## Br1 Ce1 Se1 in P4/nmm, No. 129
SevenNet-l3i5 (machine-learned potential) results
heat of formation: -1.75 eV/atom

## Ag2 Cu1 In4 Ni1 in P-6m2, No. 187, superlattice, 1/1 stacking
r2SCAN meta-GGA results
heat of formation: 0.08 eV/atom

## As1 Li2 P1 S2 Se2 in Pm, No. 6, superlattice, 2/2 stacking
DFT-LDA results
heat of formation: -0.66 eV/atom

## In1 Nb6 Tl1 in P-4m2, No. 115, superlattice, 2/2 stacking
SevenNet-0 (machine-learned potential) results
average volume per atom: 19.1 Å^3/atom

## Ge2 Hf1 Ni2 Si2 Zr1 in Pmm2, No. 25, superlattice, 1/1 stacking
r2SCAN+rVV10 results
density of states within about 0.4 eV of the Fermi energy: 0.590 states/eV per atom

## Al1 Au1 Ga2 La1 in Imm2, No. 44
HISS results
computed Eg: 0.00 eV

## Ca1 Cu2 Sn2 in C2/m, No. 12
DFT (PBEsol) results
average volume per atom: 20.7 Å^3/atom

## O8 Si2 Ti1 Zr1 in I-4m2, No. 119, superlattice, 1/1 stacking
DFT (PBEsol) results
average volume per atom: 10.3 Å^3/atom

## Cu3 Mg2 Pd1 in R-3m, No. 166
DFT (PBEsol) results
average volume per atom: 14.6 Å^3/atom

## Lu1 Nb2 O8 Y1 in P-1, No. 2, superlattice, 2/2 stacking
MACE-MPA-0+D3(BJ) (machine-learned potential) results
shear modulus (VRH average): 66.93 GPa
Young's modulus E in the Hill approximation: 175.2 GPa
Poisson's ratio (Voigt–Reuss–Hill average): 0.309
vL (polycrystal): 6.087 km s⁻¹
transverse wave speed cT in a polycrystalline solid: 3.202 km s⁻¹
Debye temperature derived from elastic moduli: 462.5 K

## Ag1 Pt1 Rh1 in P2/c, No. 13, superlattice, 2/2 stacking
r2SCAN meta-GGA results
Debye temperature derived from elastic moduli: 291.3 K

## Cu4 Ge1 S2 Sn1 Te4 in Pmm2, No. 25, superlattice, 1/1 stacking
PET-OMat-S (machine-learned potential) results
heat of formation: -0.17 eV/atom

## Al1 Mo6 Pt1 in Pm-3, No. 200, superlattice, 1/1 stacking
DFT-LDA results
remark: doubtful: it includes the strain energy of another functional's geometry
heat of formation: -0.18 eV/atom

## Mg2 S1 Se1 in Pca21, No. 29, superlattice, 2/2 stacking
GLLB-SC results
conduction-band effective mass: 0.27 m_0

## Bi2 Hf1 in P4/nmm, No. 129
MS-B86bl results
average volume per atom: 26.7 Å^3/atom

## Ga1 Nb1 in I41/amd, No. 141
PET-OMat-S (machine-learned potential) results
shear modulus (VRH average): 77.40 GPa
Young's modulus E in the Hill approximation: 198.2 GPa
elastic stiffness coefficient c11: 233.4 GPa
elastic stiffness coefficient c12: 123.7 GPa
elastic stiffness coefficient c13: 88.88 GPa
elastic stiffness coefficient c33: 281.4 GPa

## Al3 Hf2 in Fdd2, No. 43
HSE06 hybrid DFT results
density of states within about 0.4 eV of the Fermi energy: 0.378 states/eV per atom

## Mg2ZnCdSSe3 in Cm, 1 + 1 superlattice
PET-OMAD-S (machine-learned potential) results
heat of formation: -0.95 eV/atom

## Co1 Ir1 Sc2 in Fm-3m, No. 225
DFT (PBEsol) results
heat of formation: -0.71 eV/atom

## Y3ZnN in Pm-3m
PET-MAD-S 1.6 (machine-learned potential) results
shear modulus (VRH average): 53.48 GPa
Young's modulus E in the Hill approximation: 130.2 GPa
elastic stiffness coefficient c11: 151.5 GPa
elastic stiffness coefficient c12: 39.58 GPa
elastic stiffness coefficient c44: 51.87 GPa
highest Gamma-point phonon wavenumber of the calculated cell: 381.6 cm^-1

## rhombohedral Ni3C
DFT (PBEsol) results
heat of formation: 0.01 eV/atom
measured: Ni3C (hexagonal, R-3c): formation enthalpy = 36 kJ/mol (298 K)

## Au1 Cu1 Hg1 La1 in C2/m, No. 12, superlattice, 2/2 stacking
HSE06 hybrid DFT results
density of states within about 0.4 eV of the Fermi energy: 0.495 states/eV per atom

## C2 Cu2 N2 S1 Se1 in Pm, No. 6, superlattice, 3/3 stacking
HSE06 hybrid DFT results
mean nearest-neighbour distance of S: 1.667 Å
mean nearest-neighbour distance of Se: 1.816 Å

## In2 S1 Se1 in P2/m, No. 10, superlattice, 1/1 stacking
PBEsol+D3 results
remark: doubtful: it relaxed to a cell whose proportions differ from the given one's by over 8%
average volume per atom: 23.6 Å^3/atom

## Co2 Fe1 Ir4 Mn1 in Pmmm, No. 47, superlattice, 1/1 stacking
HSE06 hybrid DFT results
computed Eg: 0.00 eV

## Ag1 Au1 Pt6 in P4/mmm, No. 123, superlattice, 2/2 stacking
r2SCAN meta-GGA results
heat of formation: 0.02 eV/atom

## Cd2 Cs1 Rb1 Sb2 in P4mm, No. 99
r2SCAN meta-GGA results
average volume per atom: 36.1 Å^3/atom

## Pt1 Sn1 Zr2 in Amm2, No. 38, superlattice, 3/3 stacking
MACE-MPA-0 (machine-learned potential) results
heat of formation: -0.72 eV/atom

## Ba1 Ga1 H1 Sn1 in P3m1, No. 156
AM05 results
remark: doubtful: it includes the strain energy of another functional's geometry
heat of formation: -0.59 eV/atom

## Ge1 S2 in I-42d, No. 122
PET-OMat-S (machine-learned potential) results
average volume per atom: 25.6 Å^3/atom
measured: volume = 22.88 Å³/atom (diffraction)

## Al2 Cu1 Li1 S2 Se2 in P-4, No. 81, superlattice, 2/2 stacking
DFT-LDA results
remark: doubtful: it includes the strain energy of another functional's geometry
heat of formation: -1.00 eV/atom

## Br6 Cd1 Cs2 Mn1 in P-3m1, No. 164, superlattice, 1/1 stacking
DFT (PBEsol) results
remark: doubtful
conduction-band effective mass: 2.36 m_0